Calculated properties

Formula	Space group	System	measured	Method	Volume [Å³ per atom]
rhombohedral Sr₂NF	R3̄m	-	-	PBE+D3(BJ)	18.9
hexagonal CuTaS₂	P6₃mc	(0001) plane strained biaxially by +3%	-	DFT-PBE	17.1
rhombohedral Ti₄WC₅	R3̄m	-	-	r2SCAN+rVV10	10.1
trigonal In₄PAsSb₂	P3m1	-	-	DFT-r2SCAN	31.1
monoclinic Ga₃InO₆	Cm	(001) plane strained biaxially by +4.5%	-	PBE+D3(BJ)	12.6
trigonal GaInAs₂	P3m1	(112̄0) plane strained biaxially by +1.5%	-	DFT-PBEsol	26.0
InCuTa2O6	R32	-	-	DFT-PBE	12.5
trigonal GeTa₂C₂Sn	P3m1	(0001) plane strained biaxially by -1%	-	DFT (LDA)	16.2
monoclinic ZrHf₂Se₃Te₃	Cm	[010] axis strained uniaxially by +2%	-	PBE+D3(BJ)	27.0
hexagonal MoZrN₂	P6̄m2	-	-	optB88-vdW	12.9
rhombohedral Nb₅TaN₆	R32	P = 6 GPa	-	DFT-PBE	10.7
orthorhombic TaLiO₃	Cmcm	-	TaLiO3 (R3c): volume = 10.57 Å³/atom (293 K, diffraction)	DFT-PBE	14.4